DFT results

According to r2SCAN+D3(BJ), a sheet of LaOBiS2 [P4/nmm] (1 layer) has an electron affinity of 4.15 eV.

At the DFT-PBE level, the (010) surface of Pt2GeSi [Pmc21] (12.2 Å film) shows a ⟨dNN⟩ of 2.423 angstrom, a distance between the top and bottom atomic planes of the slab of 10.72 angstrom and a shortest interatomic distance d_min of 2.344 angstrom.

At the DFT (LDA) level, PtCu [R-3m] shows a volume per atom of 13.0 Å3/atom.

At the DFT-PBE level, the (001) surface of sodalite-type magnesia (t_film = 3.8 Å) shows a surface formation energy of 2.28 J m-2. In the lab, MgO (Fm-3m) shows a surface energy of 1.2 J/m² ((001) face, extrapolated to 0 K).

At the DFT-HSE06 level, a sheet of Hf3GeSe6S2 shows a calculated bandgap of 0.00 eV.

According to DFT-r2SCAN, Pb4SnTe5 [R-3m] has a calculated bandgap of 0.86 eV. In the lab, Pb0.8Sn0.2Te (alloy, Fm-3m) shows a band gap of 0.21 eV (300 K, p-type, electrolyte contact, near-surface region, capacitance-voltage extrapolation).

At the DFT-PBEsol level, the (10-10) surface of δ′-niobium mononitride (t_film = 10.2 Å) shows an E_vac − EF of 3.73 eV. In experiments on NbN (phase not stated), the work function is 3.92 eV.

According to DFT-PBE, a N dopant on a S site in wurtzite zinc sulphide (1 out of 18) has an energy of substitution of 3.25 eV.

According to AM05, the (001) surface of Si (silicon) (20.5 Å thick hydrogen-passivated film) (remark: doubtful: it includes the strain energy of another functional's geometry) has a surface formation energy with respect to the bulk and H2 molecules of 0.495 J m-2.

At the DFT-PBE level, ordered AlP0.75Sb0.25 [Cm] shows an average distance between P and its 4 nearest neighbours of 2.413 angstrom.

According to SevenNet-0+D3(BJ) (machine-learned potential), a neutral Ge vacancy (site 1 of 3) in SiGe3N4O2 [P1] (30-atom cell, from the pure elements) has an energy of formation of 9.75 eV.

At the MACE-MPA-0+D3(BJ) (machine-learned potential) level, ordered Al0.5Ga1.5O3 [Pm] shows a volume per atom of 10.1 Å3/atom.

At the SCAN level, a neutral Mg vacancy (10-fold site) in Mg4AlSb [R-3m] (24-atom cell) (remark: doubtful) shows a density of states N(E) averaged over approximately EF ± 0.4 eV of 0.228 states/eV per atom.

According to DFT-PBE, the (11-20) surface of PdPtF6 [R-3] (7.9 Å film) has a ⟨dNN⟩ of 1.961 angstrom, a distance between the top and bottom atomic planes of the slab of 7.693 angstrom and a shortest interatomic distance d_min of 1.870 angstrom.

According to MS2, a neutral Co antisite on the Fe site in VFeCoSi [F-43m] (supercell of 32 atoms) has a density of states N(E) averaged over approximately EF ± 0.4 eV of 0.317 states/eV per atom, a DOS spin polarization near EF of 88.96 %, a total spin moment per cell of 16.95 μ_B and a largest atomic spin magnetic moment of 1.117 μ_B.

At the PBE+D2 level, the (110) surface of B2 cobalt aluminide (t_film = 18.1 Å) shows a calculated bandgap of 0.00 eV. In the lab, bulk CoAl (Pm-3m) shows a band gap of 0 eV (metallic, no gap).

At the DFT-PBEsol level, Si2P2S [Cmc21] shows a polycrystalline transverse sound velocity of 3.864 km s⁻¹ and a θD from elastic constants of 468.8 K.

At the DFT-r2SCAN level, the (010) surface of NaLiS2 [C2/m] (11.4 Å film) shows an electron affinity of 3.54 eV.

According to DFT-PBEsol, ordered InP0.5As0.25Sb0.25 [P-4m2] (with -0.75% equibiaxial strain applied parallel to (001)) has an a-axis length of 4.276 angstrom and a length of lattice vector c of 12.29 angstrom.

At the DFT-PBE level, MoB4 [Immm] shows a density of states N(E) averaged over approximately EF ± 0.4 eV of 0.103 states/eV per atom.

At the DFT-PBEsol level, a film, in (10-10) orientation, of AuZnGa (ca. 12 Å thick, in the ordered crystal's own setting, outermost Au sites occupied by Cu) shows an E_vac − EF of 4.57 eV.

At the DFT-PBEsol level, a nanosheet of ordered HfSe0.25S1.75 shows a VBM depth below vacuum of 6.22 eV.

At the PBE+D3(BJ) level, Nb2CS2 [R-3m] shows a volume per atom of 15.2 Å3/atom. In experiments on it, the volume is 15.76 Å³/atom (diffraction).

According to DFT (LDA), the (110) surface of BN [F-43m] (5.1 Å film) has a surface formation energy of 3.38 J m-2.